Computed values

With DFT (r2SCAN), we obtain for cubic N2 P1 Tl1 [#227] (lattice fixed to that of CsPN2) a calculated minimum vertical band gap of 1.423 eV.

Calculations on Ca3SeC3 [P-6m2] with DD-RSH-CAM yield a calculated minimum vertical band gap of 3.115 eV.

Calculations on hexagonal Al1 As1 Ca1 O1 [#186] with TPSSh yield a calculated minimum vertical band gap of 3.090 eV.

Calculations on AgLiIn2Se4 [I-4] (on the lattice of NaLiIn2Se4) with HLE16 yield a calculated minimum vertical band gap of 1.704 eV.

With DFT-PBEsol, we obtain for trigonal Al1 B1 Ga1 P3 [#156] (at 4 gigapascals) a calculated minimum vertical band gap of 1.172 eV.

With hybrid DFT (HSE06), we obtain for rhombohedral boron nitride (biaxial ε_∥ = +0.75%, (0001) plane) a calculated minimum vertical band gap of 6.062 eV. Measurements on BN (hexagonal (layered), P63/mmc) find a smallest direct gap of 6.42 eV (film, 300 K, photocurrent excitation spectroscopy).

Calculations on tetragonal Cl4 Cs1 Mg1 Rb1 [#107] with optB88-vdW yield a calculated minimum vertical band gap of 4.967 eV.

Calculations on monoclinic As1 B3 P1 Sb1 [#8] with hybrid DFT (HSE06) yield a calculated minimum vertical band gap of 1.715 eV.

Calculations on Ba2MgF6 [I4/mmm] (+1.5% biaxial strain in the (001) plane) with hybrid DFT (HSE06) yield a calculated minimum vertical band gap of 9.070 eV.

With sX-LDA, we obtain for tetragonal ordered Sc0.5Al0.5N [#123] a calculated minimum vertical band gap of 1.577 eV.

Calculations on ScAsO4 [Cmmm] with hybrid DFT (HSE06) yield a calculated minimum vertical band gap of 2.662 eV.

With HISS+SOC, we obtain for LiAgZnSiSe3Te [P1] a calculated minimum vertical band gap of 2.217 eV and a hole effective mass m_h* harmonically averaged over directions of 0.653 m_0.

With hybrid DFT (HSE06), we obtain for orthorhombic Cs2 Pd1 Te2 [#71] a calculated minimum vertical band gap of 2.074 eV.

With hybrid DFT (HSE06), we obtain for tetragonal Ca2 Cl1 F1 H4 Rb2 [#139] a calculated minimum vertical band gap of 4.152 eV.

With hybrid DFT (HSE06), we obtain for CuZnHgBS4 [I-4] a calculated minimum vertical band gap of 1.916 eV.

With DFT (r2SCAN), we obtain for tetragonal Bi4 Ge1 Mg2 Si1 [#82] (lattice fixed to that of Mg2SiGeSb4) (remark: doubtful: the gap is so narrow that the bands may be crossed or inverted) a calculated minimum vertical band gap of 0.119 eV.

With DFT-PBEsol, we obtain for trigonal zinc silicon nitride [#156] (uniaxially strained by +0.75% along [11-20]) a calculated minimum vertical band gap of 0.723 eV.

Calculations on trigonal Bi1 Hf1 La1 O6 [#149] with WC yield a calculated minimum vertical band gap of 1.899 eV.

Calculations on BaZrAsPO8 [Cm] with hybrid DFT (HSE06) yield a calculated minimum vertical band gap of 5.974 eV.

With HSE12, we obtain for Zr2SnPtS8 [P3m1] a calculated minimum vertical band gap of 2.271 eV.

With hybrid DFT (HSE06), we obtain for cubic ordered Mg0.25Cd0.75S [#215] ((001)-plane biaxial strain: -2.4%, cell clamped out of plane) a calculated minimum vertical band gap of 2.772 eV, an E_strained − E_unstrained of 11.78 meV per atom and a mean biaxial stress (tension positive) of -3.336 GPa.

Calculations on rhombohedral Be1 Hg3 Se1 Te3 [#160] with hybrid DFT (HSE06) yield a calculated minimum vertical band gap of 0.182 eV.

Calculations on GeSe [R-3m] with B3PW91 yield a calculated minimum vertical band gap of 0.780 eV. In experiments on GeSe (orthorhombic layered, Pnma), the smallest direct gap is 1.21 eV (300 K, photoreflectance).

Calculations on cubic Au1 Ba2 Bi1 [#225] with HISS+SOC yield a calculated minimum vertical band gap of 0.938 eV.